When Rh₅Ti₄Mg in P4/mmm is calculated with PET-OMat-S (machine-learned potential), the lowest optical phonon frequency at Γ (imaginary shown as negative) is 56.91 cm⁻¹.
When As substituting for Ge (site 2 of 4) in SnSi7Ge8 in C2 (1 in 24) is calculated with HSE06, the computed widest band gap in the vicinity of the Fermi level is 0.768 eV and the computed energy gap between occupied and unoccupied states is 0.000 eV.
When FeCdCs₄F₈ in Cmmm is calculated with PBEsol, the mean atomic volume is 20 Å³/atom.
When a (0 0 1) slab of CuCo₄Se₈ in F-43m (14.6 Å film) is calculated with r2SCAN+rVV10 (remark: doubtful: it includes the strain energy of another functional's geometry), the surface energy γ is 0.6 J/m².
When corundum-type titanium(III) oxide in R-3c is calculated with r2SCAN, the formation energy is -3.2 eV/atom. In experiments on it, the formation enthalpy is -1518 kJ/mol (298 K).
We ran PET-OMAD-S (machine-learned potential) on a (1 0 0) slab of CuAg₂Au₅ in I4/mmm (6.0 Å film) and found that its surface energy γ is 1.3 J/m².
When MoCu₂Se₄ in P-42m is calculated with LDA, the m_h* (harmonic average over directions) is 1.008 mₑ.
We ran MACE-MPA-0 (machine-learned potential) on a (1 0 0) slab of AgYSe₂ in P-42₁m (6.6 Å film) and found that its surface energy γ is 0.4 J/m².
We ran r2SCAN on PbAgDy in P6₃mc and found that its formation energy is -0.5 eV/atom.
We ran PBEsol on a (11-20) slab of Bi₆AgPt in R-3 (3.5 Å film) and found that its work function φ is 4.4 eV.
When the point defect Liᵢ⁰ in FePO₄ (ferric phosphate) in P-1 (36-atom cell) is calculated with r2SCAN+rVV10 (remark: doubtful), the net μ_spin per cell is 0.170 Bohr magnetons and the maximum local spin moment is 3.981 Bohr magnetons.
We ran HSE06 on the (10-10) surface of MgScAu2 in P63/mmc (11.8 Å film) and found that its work function φ is 3.9 eV.
When the point defect Ba_La (site 2 of 2) in α-W₂La₂O₉ (1 in 4) is calculated with r2SCAN, the net μ_spin per cell is 1 Bohr magnetons and the maximum local spin moment is 0.532 Bohr magnetons.
When the point defect Sb_Nb in MoNbSe₂Te₂ in P-6m2 (1 in 4) is calculated with PBEsol, the D(E) averaged from about 0.4 eV below to about 0.4 eV above E_F is 0.441 states/eV per atom.
We ran HSE06 on Pb₂SSe in Cmmm and found that its formation energy is -0.6 eV/atom.
When Ge₃Si₆C in R3m is calculated with r2SCAN, the mean atomic volume is 19 Å³/atom.
We ran HSE06 on a (1 0 0) slab of Al₆Ti in C2/m (9.5 Å film) and found that its work function φ is 3.9 eV.
We ran HSE06 on Fe3AlInSi3 in P-1 and found that its mean atomic volume is 13 Å³/atom.
When Mo₂Nb in I4/mmm is calculated with r2SCAN+SOC, the D(E) averaged from about 0.2 eV below to about 0.2 eV above E_F is 0.440 states/eV per atom and the mean Fermi speed is 7.956 10⁵ m/s.
When the point defect V_La⁰ (next to 12 Cu and 4 La) in ZnCu₈La₃ in P3m1 (36-atom cell) is calculated with r2SCAN, the D(E) averaged from about 0.4 eV below to about 0.4 eV above E_F is 0.514 states/eV per atom.
When the (100) surface of Y3Pd in Pnma (3.5 Å film) is calculated with LDA, the computed band gap is 0.0 eV. When bulk Y3Pd (Pnma) is measured, the band gap is 0 eV (metallic, no gap).
When the point defect V_Cu⁰ (next to 8 Al and 2 Ru) in Al₈Cu₂IrRu in C222 (36-atom cell, from the pure elements) is calculated with r2SCAN+SOC (remark: doubtful: it includes the strain energy of another functional's geometry), the E_f is 1.2 eV.
When a film with its surfaces parallel to the (100) planes of Pt₂CoRh₆ (about 11 Å thick (on the ordered crystal's own axes), with Ir for the outermost Rh) is calculated with HSE06 (remark: doubtful: the cells may be in different spin or electronic states, so their differences needn't come from the stated change), the D(E) averaged from about 0.2 eV below to about 0.2 eV above E_F is 0.674 states/eV per atom and the electron spin polarization in an energy window around E_F is -14.70 %.
When Al₃AgNi₂ in P3m1 is calculated with PET-OMat-S (machine-learned potential), the formation energy is -0.2 eV/atom.